Calculated properties

Ge2SeSnTe2 (P3m1)
functional: GLLB-SC
calculated bandgap energy: 0.59 eV

boron arsenide (Fmm2), 2D slab, number of layers: 2
functional: HSE06
remark: doubtful: the cell's symmetry or starting geometry may have kept it from a lower structure
calculated bandgap energy: 0.87 eV
measured: bulk BAs (cubic (zinc blende), F-43m): band gap = 1.82 eV (single crystal, 300 K, UV-visible absorption)

fcc palladium(110) surface, film 21.9 angstroms in thickness
functional: LDA
calculated bandgap energy: 0.00 eV
measured: bulk Pd (Fm-3m): band gap = 0 eV (a metal, no gap)

body-centered cubic niobium(111) surface, film 10.5 angstroms in thickness
functional: LDA
calculated bandgap energy: 0.00 eV
measured: bulk Nb (Im-3m): band gap = 0 eV (a metal, no gap)

CoFe (Cmmm)
functional: LDA (VWN)
calculated bandgap energy: 0.00 eV
measured: CoFe (phase not stated): band gap = 0 eV (metallic, no gap)

TeSe3 (Im-3m)
functional: PBEsol
calculated bandgap energy: 0.00 eV

As4GaIn4P(100) surface (I-4m2), film 6.3 angstroms in thickness
functional: HSE06
calculated bandgap energy: 0.88 eV

GeSb2Se4 (R3m)
functional: LDA
calculated bandgap energy: 0.21 eV

α-vanadium(V) oxide(010) surface, film 5.8 angstroms in thickness
functional: LDA
calculated bandgap energy: 1.05 eV
measured: bulk V2O5 (Pmmn): band gap = 2.34 eV

Si4TiV(010) surface (P2/c), film 16.9 angstroms in thickness
functional: r2SCAN
calculated bandgap energy: 0.00 eV

MgSSeZn(11-20) surface (P3m1), film 12.1 angstroms in thickness
functional: HSE06@PBE
calculated bandgap energy: 3.30 eV

TiMoN2, (10-10) film, about 7 Å thick, with P for the outermost N
functional: PW91
calculated bandgap energy: 0.00 eV

Al3AsInSb3 (Pm)
functional: PBE0
calculated bandgap energy: 1.63 eV

cubic gallium phosphide(110) surface, film 5.8 angstroms in thickness
functional: MS2
calculated bandgap energy: 0.55 eV
measured: bulk GaP (cubic, F-43m): band gap = 2.26 eV (300 K)

Al8CoNiRh2Ru4 (Cmmm)
functional: PBE
calculated bandgap energy: 0.00 eV

ilmenite magnesium metastannate
functional: PBE
calculated bandgap energy: 2.59 eV
measured: MgSnO3 (phase not stated): optical gap = 3.38 eV (film, direct allowed, spray-deposited from 1:1 Mg:Sn solution, annealed at 500 C, Tauc plot)